| Formula | Space group | Theory | Remark | Result | lab value |
|---|---|---|---|---|---|
| Zr2FePtSb2 | #122 | DFT-r2SCAN | - | computed smallest direct gap 1.37 eV; computed E_g (with SOC) 1.18 eV | - |
| TmSeF | Pnma | DFT-HSE06 | 4f levels left out | computed smallest direct gap 4.21 eV | - |
| Mo3N2Cl11 | #29 | DFT-HSE06 | - | computed smallest direct gap 1.47 eV | - |
| C3H10Br3HgN | P21/c | DFT-HSE06 | - | computed smallest direct gap 3.79 eV; computed E_g (with SOC) 3.72 eV; computed minimum direct band gap with spin-orbit coupling 3.72 eV | - |
| Fr2KAs | #194 | DFT-HSE06 | - | computed smallest direct gap 0.52 eV; computed E_g (with SOC) 0.31 eV; computed minimum direct band gap with spin-orbit coupling 0.40 eV | - |
| La2GaSbO7 | #74 | DFT-HSE06 | - | computed smallest direct gap 3.94 eV; computed E_g (with SOC) 3.94 eV; computed minimum direct band gap with spin-orbit coupling 3.94 eV | - |
| GdTaO4 | #36 | DFT-HSE06 | - | computed smallest direct gap 5.34 eV; computed E_g (with SOC) 5.04 eV | - |
| SrCuTeO6 | #149 | DFT-HSE06 | - | computed smallest direct gap 1.75 eV; computed E_g (with SOC) 1.64 eV | - |
| Rb3AsO4 | Pnma | DFT-r2SCAN | - | computed smallest direct gap 4.19 eV | - |
| K2Ti2S5 | #15 | DFT-HSE06 | - | computed smallest direct gap 2.39 eV; computed E_g (with SOC) 2.17 eV | - |
| Cs2NaSe2 | C2/m | DFT-HSE06 | - | computed smallest direct gap 2.13 eV; computed E_g (with SOC) 2.08 eV | - |
| Mg3MnSe4 | #13 | DFT-HSE06 | - | computed smallest direct gap 2.72 eV | - |
| Na3Fe2Se4 | #62 | DFT-r2SCAN | - | computed smallest direct gap 1.33 eV | - |
| Sr2ZrRuO6 | Fm-3m | DFT-HSE06 | - | computed smallest direct gap 1.71 eV | - |
| BaZrO3 | #148 | DFT-r2SCAN | - | computed smallest direct gap 5.03 eV | BaZrO3 (cubic perovskite, Pm-3m): smallest direct gap 4.86 eV (UV-visible transmittance) |
| DyCuS2 | #62 | DFT-HSE06 | 4f levels left out | computed smallest direct gap 2.67 eV | - |